{"formula": "GeSiCSn", "sg": "P3m1", "xc": "GGA-PBE", "lattice constant a [Å]": 3.750, "unit-cell parameter c [Å]": 6.243, "volumetric mass density [g/cm3]": 5.055, "average nearest-neighbour interatomic distance [Å]": 2.120, "minimum interatomic distance [Å]": 1.920}
{"formula": "ordered Ta₀.₅Nb₀.₅C", "sg": "P-6m2, #187", "xc": "GGA-PBEsol", "lattice constant a [Å]": 3.684, "unit-cell parameter c [Å]": 4.390}
{"formula": "In3AlO6", "sg": "R3", "case": "Mo substituting for In (site 2 of 3), 1 in 12", "xc": "GGA-PBE", "lattice constant a [Å]": 5.384, "unit-cell parameter c [Å]": 14.28, "average of the 6 shortest interatomic distances from the doping site [Å]": 2.122, "volume change per atom [%]": -0.195}
{"formula": "CuPt-ordered InGaAs2", "sg": "R3m", "xc": "GGA-PBEsol", "lattice constant a [Å]": 4.154, "unit-cell parameter c [Å]": 20.46}
{"formula": "BaPtSi₃", "sg": "I4mm, #107", "xc": "r²SCAN", "lattice constant a [Å]": 4.421, "unit-cell parameter c [Å]": 10.09, "observed": "a = 4.408, c = 10.017 Å (single crystal, single-crystal X-ray diffraction)"}
{"formula": "MgTe", "sg": "Fm-3m, #225", "xc": "GGA-PBEsol", "lattice constant a [Å]": 5.906, "volumetric mass density [g/cm3]": 4.898, "average nearest-neighbour interatomic distance [Å]": 2.953, "mean Te–neighbor distance (6 nearest neighbors) [Å]": 2.953, "observed": "MgTe (wurtzite, P63mc): density = 3.85 g/cm³"}
{"formula": "ordered Cd₀.₅Zn₀.₅O", "sg": "P3m1, #156", "xc": "GGA-PBEsol", "lattice constant a [Å]": 3.374, "unit-cell parameter c [Å]": 16.81}
{"formula": "L11 PtCu", "xc": "GGA-PBE", "lattice constant a [Å]": 2.734, "unit-cell parameter c [Å]": 12.98, "volumetric mass density [g/cm3]": 15.34, "average nearest-neighbour interatomic distance [Å]": 2.678, "minimum interatomic distance [Å]": 2.678, "observed": "a = 2.7, c = 12.9 Å (L1_1 (rhombohedral, ordered)); PtCu (hongshiite, R-3m): density = 15.63 g/cm³"}
{"formula": "MoAs₂", "sg": "I4/mmm, #139", "xc": "GGA-PBEsol", "lattice constant a [Å]": 3.353, "unit-cell parameter c [Å]": 8.408, "volumetric mass density [g/cm3]": 8.636, "average nearest-neighbour interatomic distance [Å]": 2.736, "minimum interatomic distance [Å]": 2.736}
{"formula": "MoSTe", "sg": "Pm, #6", "xc": "r2SCAN+D3(BJ)", "lattice constant a [Å]": 6.049, "b lattice parameter [Å]": 3.299, "unit-cell parameter c [Å]": 13.26, "angle between the a and c axes of the conventional cell [°]": 94.93}
{"formula": "ordered Ga₀.₁₂₅Al₀.₈₇₅P", "sg": "R3m, #160", "xc": "GGA-PBEsol", "lattice constant a [Å]": 3.866, "unit-cell parameter c [Å]": 75.74}
{"formula": "Fe₅Co₄Ni", "sg": "P4/mmm, #123", "xc": "GGA-PBEsol", "lattice constant a [Å]": 2.800, "unit-cell parameter c [Å]": 14.03, "volumetric mass density [g/cm3]": 8.658, "average nearest-neighbour interatomic distance [Å]": 2.423, "minimum interatomic distance [Å]": 2.415}
{"formula": "ZrTiSi2", "sg": "Pmn21", "xc": "GGA-PBEsol", "lattice constant a [Å]": 3.700, "b lattice parameter [Å]": 6.696, "unit-cell parameter c [Å]": 5.138}
{"formula": "TaWMo2", "sg": "Cmm2", "xc": "GGA-PBE", "lattice constant a [Å]": 3.197, "b lattice parameter [Å]": 4.555, "unit-cell parameter c [Å]": 9.014}
{"formula": "PbSi₃Ge₄", "sg": "Amm2, #38", "case": "indium at the lead position, 1-in-4 replacement", "xc": "GGA-PBE", "lattice constant a [Å]": 4.036, "b lattice parameter [Å]": 8.243, "unit-cell parameter c [Å]": 11.68, "average of the 4 shortest interatomic distances from the doping site [Å]": 2.587, "volume change per atom [%]": -0.718}
{"formula": "tetragonal ZrO₂", "case": "nitrogen at the oxygen position, 1-in-16 replacement", "xc": "r²SCAN", "lattice constant a [Å]": 3.628, "unit-cell parameter c [Å]": 5.195, "average of the 2 shortest interatomic distances from the doping site [Å]": 2.096, "volume change per atom [%]": 0.775}
{"formula": "Sn2Si5Ge7", "sg": "Imm2", "xc": "r²SCAN", "lattice constant a [Å]": 4.034, "b lattice parameter [Å]": 28.34, "unit-cell parameter c [Å]": 5.688}
{"formula": "L21-TiNi₂Al", "xc": "GGA-PBEsol", "lattice constant a [Å]": 5.827, "observed": "a = 5.87 Å (Cu2AlMn type (L21))"}
{"formula": "TiHfCN", "sg": "R3m, #160", "case": "zirconium at the hafnium position, 1-in-7 replacement", "xc": "GGA-PBE", "lattice constant a [Å]": 3.158, "unit-cell parameter c [Å]": 15.43, "average of the 6 shortest interatomic distances from the doping site [Å]": 2.281, "volume change per atom [%]": 0.241}
{"formula": "ordered TiSi₀.₇₅Ge₀.₂₅", "sg": "Fmmm, #69", "xc": "GGA-PBE", "lattice constant a [Å]": 7.331, "b lattice parameter [Å]": 7.631, "unit-cell parameter c [Å]": 8.566}
{"formula": "body-centered cubic Rb", "case": "barium substitutional, 1-in-32 replacement", "xc": "r²SCAN", "lattice constant a [Å]": 5.724, "average of the 8 shortest interatomic distances from the doping site [Å]": 4.954, "volume change per atom [%]": -1.097}
{"formula": "Ga₃Al₂As₄Sb", "sg": "R3m, #160", "case": "selenium at the arsenic position (site 4 of 4), dopant: Se, 8.33%", "xc": "GGA-PBEsol", "lattice constant a [Å]": 4.092, "unit-cell parameter c [Å]": 49.83, "average of the 4 shortest interatomic distances from the doping site [Å]": 2.565, "volume change per atom [%]": 0.604}
{"formula": "In₄Al₂N₅P", "sg": "Cm, #8", "case": "zinc at the aluminum position (site 2 of 2), 1-in-4 replacement", "xc": "GGA-PBEsol", "lattice constant a [Å]": 18.50, "b lattice parameter [Å]": 3.371, "unit-cell parameter c [Å]": 5.796, "average of the 3 shortest interatomic distances from the doping site [Å]": 2.075, "volume change per atom [%]": 0.196}
{"formula": "ordered Hf₀.₅Ti₀.₅O₂", "sg": "Pmn2₁, #31", "xc": "GGA-PBE", "lattice constant a [Å]": 3.915, "b lattice parameter [Å]": 6.239, "unit-cell parameter c [Å]": 9.311, "volumetric mass density [g/cm3]": 4.240, "average nearest-neighbour interatomic distance [Å]": 1.895, "minimum interatomic distance [Å]": 1.799, "observed": "Hf0.5Ti0.5O2 (Pbcn): density = 7.21 g/cm³"}